Simulation summary

Crystal & Symmetry & expt. & Method & Remark & Static k value \\
\hline
double perovskite Sr$_2$YTaO$_6$ & - & Sr(Y0.5Ta0.5)O3 (alloy, perovskite): static permittivity = 28 (ceramic, microwave frequency) & PBE0 & - & 26.6 \\
spinel CoCr$_2$O$_4$ & - & - & PBEsol+U & on the crystal relaxed again in that, with a U of 3.32 eV on Co and 2.8 eV on Cr & 11.2 \\
B1 BaO & - & static permittivity = 34 (rocksalt) & BLYP & - & 94.8 \\
beryllium telluride BeTe & F$\bar{4}$3m & - & revPBE+D3 & - & 8.3 \\
xenotime TbPO$_4$ & - & static permittivity = 8.5 (ceramic, microwave frequency) & HSE06+D3 & - & 8.2 \\
zinc-blende SiC & - & static permittivity = 10 (3C) & PBE0 & - & 9.5 \\
yttrium indium oxide YInO$_3$ & P6$_3$cm & static permittivity = 10 (295 K, impedance spectroscopy) & PBE0 & - & 12.5 \\
cubic BaSnO$_3$ & Pm$\bar{3}$m & static permittivity = 20 (perovskite, ceramic, 293 K, at 1 MHz) & revPBE+D3 & - & 22.5 \\
wolframite-type MgMoO$_4$ & P2/c & MgMoO4 (C2/m): static permittivity = 7.07 (ceramic, microwave frequency) & HSE06 & - & 14.7 \\
sanmartinite (ZnWO$_4$) & - & static permittivity = 15 (microwave permittivity) & r²SCAN & - & 17.8 \\
chalcopyrite CdSnP$_2$ & - & static permittivity = 11.8 (chalcopyrite, 300 K, unpolarized, infrared) & r²SCAN & - & 13.5 \\
LaPO4 & P21/c & static permittivity = 10.4 (polycrystal, microwave resonance) & r2SCAN0 & - & 11.0 \\
diamond cubic Si & - & static permittivity = 11.7 (diamond) & r2SCAN+D4 & - & 11.7 \\
tetragonal ZrO$_2$ & - & static permittivity = 26 (tetragonal, ceramic, 298 K, at 100 kHz) & PBE+D3 & - & 61.4 \\
CdCl2-type CoCl$_2$ & R$\bar{3}$m & - & PBE0 & - & 4.8 \\
KTP-type TlTiO(PO$_4$) & - & - & BLYP & - & 25.0 \\
BeAlSiO4(OH) & P21/c & static permittivity = 6.64 (a mean over directions, by parallel-plate capacitance, on a single crystal) & PBE0 & - & 6.5 \\
hexagonal LiIO$_3$ & - & static permittivity = 6.6 (for longitudinal-wave transducer element) & BLYP & - & 8.1 \\
barium holmium zinc oxide BaHo$_2$ZnO$_5$ & Pnma & static permittivity = 17.2 (ceramic, at 9.8 GHz) & r2SCAN+D4 & - & 18.3 \\
Y-211 (BaY$_2$CuO$_5$) & - & static permittivity = 8.3 (ceramic, microwave frequency, CIP sample) & RPBE & - & 25.5 \\
orthorhombic CsPbBr$_3$ & - & static permittivity = 20.5 (MHz dielectric measurement) & r2SCAN+D3 & - & 18.4 \\
rock-salt RbCl & Fm-3m & static permittivity = 5 (NaCl type) & r2SCAN+rVV10 & - & 4.5 \\
montebrasite (LiAl(PO$_4$)(OH)) & - & - & GGA-PBEsol & - & 7.3 \\
wurtzite CdS & P63mc & static permittivity = 9.02 (single crystal, 300 K, component for shear acoustic mode) & GGA-PBEsol & - & 9.6 \\